Crystal & Space group & System & Functional & Average volume per atom [A^3/atom] & measured \\
\hline
Nb3V2Te4 & C2/m & no spin & DFT (r2SCAN) & 23 & - \\
vanadium dioxide(B) & No. 12 & - & r2SCAN+U & 11 & volume 11.42 Å³/atom (diffraction) \\
TiWO$_5$ & No. 2 & - & r2SCAN+rVV10 & 13 & - \\
ZrNbWN$_5$ & No. 2 & - & DFT (r2SCAN) & 13 & - \\
Y2Mn2O5 & P-4m2 & - & r2SCAN+U & 14 & - \\
PtInS4 & P3 & - & r2SCAN+rVV10 & 23 & - \\
BaNi$_2$Cl$_6$ & No. 2 & - & r2SCAN+U & 26 & - \\
chalcopyrite copper gallium selenide & - & - & DFT (r2SCAN) & 22 & volume 21.76 Å³/atom (293 K, diffraction) \\
ZrSi$_3$ & No. 63 & no spin & DFT (r2SCAN) & 17 & - \\
TiCr$_2$GaC$_2$ & No. 194 & no spin & DFT (r2SCAN) & 11 & - \\
In$_2$CrO$_3$ & No. 1 & - & r2SCAN+U & 14 & - \\
CoRhSbAs$_3$ & No. 2 & no spin & r2SCAN+rVV10 & 17 & - \\